1. rubidium iodide (RbI₂) (I4/mmm, no. 139): r2SCAN+rVV10 average atomic basin volume of rubidium from Bader analysis 29.7 Å^3, average atomic basin volume of iodine from Bader analysis 52.1 Å^3
2. MgTlBi intermetallic (Pnma, no. 62): r2SCAN+rVV10 Vzz(Bi) 16.2 ×10²¹ V/m², quadrupole asymmetry parameter for bismuth 0.91, abs(CQ) for Bi 165 MHz, highest nuclear quadrupole resonance frequency of bismuth 25.6 MHz
3. bismuth magnesium oxide (BiMgO₃) (R3̄, no. 148): r²SCAN in-plane (ab) electron effective mass 0.75 m_e, electron effective mass along the c axis 0.67 m_e
4. La2In8Ga (P4/mmm): r²SCAN ħω_p 4.80 eV, Fermi-surface rms average of vF 7.46 ×10⁵ m/s, figure of merit ρ0λ 17.5 ×10⁻¹⁶ Ω m², ħω_p,min 4.58 eV, maximum plasma frequency 4.91 eV, resistivity × MFP along the best axis 17.3 ×10⁻¹⁶ Ω m²
5. BiGaO3 (R-3): r2SCAN+rVV10 energy above hull (E_hull) 75 meV per atom, E_coh 4.51 eV/atom, ρ_calc 7.48 g/cm^3, energy of formation including the spin-orbit interaction -1.611 eV/atom
6. silver indium fluoride (Ag₄InF₇) (P1̄, no. 2): r²SCAN electron effective mass at 30° from the a axis 0.36 m_e, effective mass mn* for electrons 14° away from [101̄] 0.74 m_e, electron effective mass at 14° from the normal to the ac plane 0.82 m_e
7. BiSI (P2₁/m, no. 11): r2SCAN+rVV10 V/N 34.8 A^3/atom [measured: BiSI (Pnma): volume = 29.62 Å³/atom (diffraction)]
8. La6As3P2Te (C2/m): r2SCAN+rVV10 V/N 29.5 A^3/atom